First-principles data

When cubic diamond (carbon) is calculated with DFT (r2SCAN), the density is 3.527 g/cm3, the average nearest-neighbor distance is 1.543 angstrom, the lattice parameter a is 3.563 angstrom and the mean distance between the carbon site and the 4 closest atoms is 1.543 angstrom. Measurements on C (Fd-3m) find a density of 3.51 g/cm³ (cubic) and a = 3.56 Å (diamond, 298 K).

We ran hybrid DFT (HSE06) on SrPbZr2O6 (Pmm2) (+1.6% biaxial strain in the (010) plane, other dimensions held) and found that its computed minimum direct band gap is 4.850 eV.

We ran DFT (r2SCAN) on Ge3Si5C4 (Pm) (-1.2% biaxial strain in the (100) plane) and found that its V/N is 13 Å³ per atom.

When H₂Sb₂HfO₆ (No. 164) (under 6 GPa pressure) is calculated with PBE+D3(BJ), the density is 6.604 g/cm3, the average nearest-neighbor distance is 1.831 angstrom, the minimum distance from Hf to its nearest neighbors is 2.038 angstrom, the largest Hf–ligand distance in the first coordination shell is 2.038 angstrom and the relative volume variation is -22.45 %.

When Ru3RhCo2Al6 (Cmmm) is calculated with DFT (r2SCAN), the formation energy is -0.8 eV atom⁻¹.

When Si3CO8 (C2) is calculated with DFT (PBE), the computed minimum direct band gap is 5.957 eV.

When MoSi2-type TaNi₂ is calculated with DFT (r2SCAN), the density of states within about 0.2 eV of the Fermi energy is 0.394 states/eV per atom and the Fermi velocity averaged over the Fermi surface is 4.527 10⁵ m/s.

We ran DFT (PBE) on ordered InSb₀.₇₅P₀.₂₅ (No. 215) and found that its V/N is 34 Å³ per atom.

When Ba₃W₂O₉ (No. 167) (applied [11̄00]–[0001] shear of +0.75%) is calculated with DFT-LDA, the computed minimum direct band gap is 3.419 eV.

When TaIrSi (No. 62) is calculated with DFT-LDA, the density of states within about 0.4 eV of the Fermi energy is 0.322 states/eV per atom.

When A15 trivanadium silicide (No. 223) (under biaxial strain of -2% in the (001) plane) is calculated with MACE-MPA-0 (machine-learned potential), the strain energy is 10.64 meV per atom and the average in-plane stress (tensile positive) is -7.241 GPa.

When TiSiC₂ (No. 156) is calculated with DFT (PBEsol), the formation energy is -0.1 eV atom⁻¹.

When CoAl₃ (No. 123) (under biaxial strain of +0.8% in the (001) plane) is calculated with r2SCAN+rVV10, the density of states within about 0.2 eV of the Fermi energy is 0.414 states/eV per atom, the Fermi velocity averaged over the Fermi surface is 6.049 10⁵ m/s, the strain energy is 1.274 meV per atom and the average in-plane stress (tensile positive) is 1.899 GPa.

We ran PW91 on a 2D sheet of BiGe₂SbS₅ (biaxial strain ε∥ = +2.25%) (remark: doubtful) and found that its electron affinity χ is 5.1 eV.

When Fe5Co2Pt2Ni (P4/mmm) (-1% uniaxial strain along [110]) is calculated with SevenNet-l3i5 (machine-learned potential) (remark: doubtful: it relaxed to a cell whose proportions differ from the given one's by over 8%), the V/N is 12 Å³ per atom.

We ran DFT (PBE) on CdHfSi₂O₇ (No. 5) and found that its hole effective mass (harmonic mean over directions) is 2.622 m_0.

When TaMoSe4 (P-6m2) (+2.4% biaxial strain in the (0001) plane, other dimensions held) is calculated with DFT-LDA, the density of states within about 0.2 eV of the Fermi energy is 0.450 states/eV per atom, the strain energy is 16.73 meV per atom and the average in-plane stress (tensile positive) is 5.290 GPa.

When AlB7P8 (Pmm2) is calculated with r2SCAN+D3(BJ), the V/N is 17 Å³ per atom.

When fcc Ir (Fm-3m) is calculated with DFT (PBE), the density of states within about 0.2 eV of the Fermi energy is 0.949 states/eV per atom and the Fermi velocity averaged over the Fermi surface is 7.722 10⁵ m/s.

When ordered InTe₀.₅S₀.₅ (No. 11) is calculated with DFT (PBEsol) (remark: doubtful: the gap is so narrow that the bands may be inverted), the hole effective mass (harmonic mean over directions) is 0.226 m_0.

When FePd6Ag (P4/mmm) is calculated with PET-OMat-S (machine-learned potential), the compression modulus is 145 GPa.

When Eu₂Os₁₂As₇ (No. 174) is calculated with PBE+U, the magnetic moment is 0.6 μB/atom.

When ordered Ga₀.₅Al₀.₅ (No. 166) (under biaxial strain of -3% in the (0001) plane) is calculated with PBE+D4 (remark: doubtful: the k-mesh, or the interpolation on it, may be too coarse), the softest optical mode frequency at q = 0 (negative if unstable) is 73.10 cm-1.

When copper thiochromite (No. 10) is calculated with SevenNet-0 (machine-learned potential), the formation energy is -0.5 eV atom⁻¹.

When BiRuO₃ (No. 160) is calculated with DFT-LDA, the density of states within about 0.2 eV of the Fermi energy is 0.560 states/eV per atom.

We ran DFT (PBE) on wurtzite indium monophosphide (No. 186) and found that its computed minimum direct band gap is 0.733 eV. Measurements on InP (P63mc) find a band gap of 1.42 eV (nanostructure, 300 K, photoluminescence).

We ran MS2 on LiCrS₂ (No. 12) and found that its maximum local spin moment is 2.763 μ_B. As measured, LiCrS2 (P-3m1) has an ordered moment of 2.26 μB (for Cr, by neutron scattering).

We ran LDA (VWN) on Ni2SiAl (P4/mmm) (on the lattice of Ni2GaAl) and found that its magnetic moment is 0.0 μB/atom.

We ran optB88-vdW on In₂CO (No. 156) (remark: without LO-TO splitting) and found that its top zone-centre optical mode is 503 cm-1.

When In₄Al₂N₃P₃ (No. 8) is calculated with DFT (PBE), the formation energy is -0.2 eV atom⁻¹.

We ran r2SCAN+rVV10 on NiVAsO₆ (No. 9) (remark: doubtful: it includes the strain energy of another functional's geometry) and found that its formation energy is -1.8 eV atom⁻¹.

We ran MACE-MPA-0 (machine-learned potential) on Sn₂GeSiO₈ (No. 82) and found that its Voigt–Reuss–Hill shear modulus is 48.83 GPa, its VRH-averaged elastic modulus E is 135.0 GPa, its elastic tensor component C11 is 358.8 GPa, its elastic tensor component C12 is 202.7 GPa, its elastic tensor component C13 is 131.9 GPa and its elastic tensor component C33 is 196.9 GPa.